DFT results

Compound & Symmetry & Case & Method & Remark & Result & expt. \\
\hline
InAlSb2 & R3m & +1.6% uniaxial strain along [11-20] & vdW-DF3-opt1 & doubtful: the gap is so narrow that the bands may be crossed or inverted & theoretical band gap 0.10 eV & - \\
Al2 As3 Ga4 Sb3 & P3m1 & - & r2SCAN & - & mass per unit volume 4.950 g/cm3; average nearest-neighbour interatomic distance 2.517 angstrom; cell parameter a 4.178 angstrom; unit-cell parameter c 20.48 angstrom; mean Al-site bond distance (CN = 4) 2.560 angstrom & - \\
double perovskite Sr2AlTaO6 & Fm-3m & - & LDA & without LO-TO splitting & highest Γ-point phonon frequency 881 1/cm & - \\
S2 Se4 Zr3 & P$\bar{3}$m1 & - & rVV10 & - & lowest zone-center optical phonon frequency (negative if imaginary) 21.87 1/cm & - \\
Fe1 I4 Na1 & I$\bar{4}$ & - & r2SCAN & not the ground state; doubtful: two programs disagree under PBEsol & cell parameter a 6.859 angstrom; unit-cell parameter c 11.72 angstrom & - \\
HfS2 & C2/m & - & RS-DDH & - & theoretical band gap 1.88 eV & HfS2 (1T octahedral layered, P-3m1): band gap = 1.96 eV \\
ZnZrIrNi & F-43m & - & r2SCAN & - & lowest zone-center optical phonon frequency (negative if imaginary) 135.0 1/cm & - \\
RbK3Zn2Se4 & Cm & - & HSE06 & - & theoretical band gap 3.10 eV & - \\
C1 Sb1 Zr2 & R$\bar{3}$m & - & LDA & - & density of states within about 0.2 eV of the Fermi energy 0.570 states/eV per atom; mean Fermi speed 5.174 10⁵ m/s & - \\
Al2 Ba3 Mo1 O9 & P$\bar{3}$m1 & - & HSE06 & - & lowest zone-center optical phonon frequency (negative if imaginary) 43.85 1/cm & - \\
Hf2 Rh1 Zn1 & Fm$\bar{3}$m & - & HSE06 & - & elastic constant C$_{44}$ 30.60 GPa; Poisson's ratio ν$_H$ in the Hill approximation 0.394; polycrystalline longitudinal sound velocity 4.001 km/s; speed of sound (shear waves, polycrystal) 1.671 km/s; elastic Debye temperature θ$_D$ 215.6 K & - \\
Cd1 Hg1 Mn2 S3 Se1 & Pm & at the lattice parameters of Zn$_2$CdHgS$_3$Se & MACE-MPA-0 (machine-learned potential) & without LO-TO splitting & highest Γ-point phonon frequency 299 1/cm & - \\
Na2 O6 Sn1 Te1 & R3 & +2% [0001] uniaxial strain & r2SCAN & without LO-TO splitting & highest Γ-point phonon frequency 674 1/cm & - \\
Ge & - & - & r²SCAN-L & - & V/N 23.3 A^3/atom & volume = 22.64 Å³/atom (298 K, diffraction) \\
Cu1 Hf4 N2 Zn1 & P$\bar{6}$m2 & at the lattice parameters of Hf$_4$AuZnN$_2$ & r²SCAN+SOC & - & density of states within about 0.2 eV of the Fermi energy 0.517 states/eV per atom & - \\
Cd2 Se1 Te1 & R$\bar{3}$m & - & r2SCAN & - & mass per unit volume 7.018 g/cm3; average nearest-neighbour interatomic distance 2.913 angstrom; cell parameter a 4.151 angstrom; unit-cell parameter c 20.53 angstrom; mean Cd-site bond distance (CN = 6) 2.946 angstrom & - \\
KLiO & Cmce & +1.5% shear strain between [100] and [010] & r2SCAN & - & static dielectric constant ε$_0$ 9.3 & - \\
N1 Zr4 & Pm$\bar{3}$m & - & r2SCAN & - & V/N 19.0 A^3/atom & - \\
Mn4 S2 Te3 Zn1 & R3m & at the lattice parameters of ZnCd$_4$S$_2$Te$_3$ & HSE06 & - & theoretical band gap 0.99 eV & - \\
Co1 Sb1 Ti1 & P4/nmm & - & LAK & - & density of states within about 0.2 eV of the Fermi energy 0.461 states/eV per atom & - \\
Ca1 O2 Sr1 & P4/mmm & periodic 1/1 multilayer & PBEsol & - & ΔH$_f$ -2.90 eV atom⁻¹ & - \\
fluorite-type CoSi2 & Fm-3m & - & PBEsol+DMFT & - & largest long-lived d-shell local moment in the paramagnetic state 0.033 μB; largest instantaneous d-electron local moment 1.273 μB; quasiparticle mass enhancement 1/Z 1.107 & - \\
Au1 Ga1 Se2 & R$\bar{3}$m & at the lattice parameters of AuAlSe$_2$ & TASK & - & theoretical direct band gap 1.280 eV & - \\
N1 Ti2 & R$\bar{3}$m & - & r2SCAN & - & lowest zone-center optical phonon frequency (negative if imaginary) 227.5 1/cm & - \\
Cu2 Si2 Y1 & I4/mmm & - & PBEsol & - & bulk modulus B 127 GPa & - \\
As2 Au1 K4 Rb1 & R$\bar{3}$m & - & r2SCAN & - & lowest zone-center optical phonon frequency (negative if imaginary) 44.12 1/cm; direction-averaged optical dielectric constant 5.686; polarization-averaged long-wavelength refractive index 2.385 & - \\
Cl2 Mg2 S1 & P$\bar{3}$m1 & - & rev-vdW-DF2 & - & V/N 20.3 A^3/atom & - \\
B20 NiSi & - & +2.4% [111] uniaxial strain & AM05 & - & density of states within about 0.2 eV of the Fermi energy 0.336 states/eV per atom; strain energy E$_s$ 4.071 meV per atom; uniaxial normal stress (compression negative) 4.707 GPa & - \\
AgPd & P4/nmm & 2 + 2 superlattice & SG4 & - & density of states within about 0.4 eV of the Fermi energy 0.780 states/eV per atom & - \\
Pt3 V2 Zn1 & P4/mmm & +1.5% [001] uniaxial strain & MS0 & - & density of states within about 0.2 eV of the Fermi energy 0.511 states/eV per atom; strain energy E$_s$ 2.471 meV per atom; uniaxial normal stress (compression negative) 3.734 GPa & - \\
As1 Cs1 K2 O4 & I$\bar{4}$2m & at 10 GPa & r2SCAN & - & static dielectric constant ε$_0$ 7.8 & - \\
Ga1 Ge1 Si2 & Cm & - & PET-OMAD-S (machine-learned potential) & doubtful: it relaxed to a cell whose proportions differ from the given one's by over 8% & modulus of rigidity (Hill average) 25.37 GPa; E$_{Hill}$ 65.18 GPa; Poisson's ratio ν$_H$ in the Hill approximation 0.285; polycrystalline longitudinal sound velocity 4.304 km/s; speed of sound (shear waves, polycrystal) 2.362 km/s; elastic Debye temperature θ$_D$ 298.4 K & - \\